Simulation summary

crystal	symmetry	method	volume per atom [Å3/atom]	expt.
ScReSi	P-62m	DFT (r2SCAN)	15.8	-
CaMgAg6	P4/mmm	DFT (r2SCAN)	18.9	-
YCuW2O8	P-1	r2SCAN+rVV10	12.6	YCuW2O8 (P1): volume 12.59 Å³/atom (diffraction)
BiGeAsO6	P312	DFT (r2SCAN)	11.8	-
Cs2Pd3Te4	Fmmm	r2SCAN+rVV10	32.8	-
KInO2	R-3m	DFT (r2SCAN)	14.5	-
CsMgInSb2	I-4m2	r2SCAN+rVV10	34.5	-
Hf3GeO8	I-42m	r2SCAN+rVV10	10.7	-
CaMn5As4	C2/m	DFT (r2SCAN)	20.2	-
SrMgGe2O6	C2/m	hybrid DFT (HSE06)	12.9	-
Ba2HOI	Cmme	r2SCAN+rVV10	28.0	-
Li2ZnF4	C2/m	r2SCAN+rVV10	11.2	-
BiNbS2	R3m	DFT (r2SCAN)	21.9	-
TeIBr	P2_1/c	optB86b-vdW	38.8	-
In2SiS4	P2	r2SCAN+rVV10	25.7	-
KBeBr3	C2/m	r2SCAN+rVV10	29.6	-
ZrPI	R-3m	rev-vdW-DF2	27.6	-
Ag4CuI4Br	I-4	DFT (r2SCAN)	32.7	-
CaAuCl3	P2/m	PBE0	31.3	-
MoRe2Se4	P-1	r2SCAN+rVV10	21.1	-
MnFe3Rh4	R-3m	DFT (r2SCAN)	13.6	-
CsNb2HO5	I4_1md	DFT (r2SCAN)	15.9	-
OsSbP	P2_1/c	DFT (r2SCAN)	18.0	-
HfTi2O3N2	Cmcm	DFT (r2SCAN)	12.3	-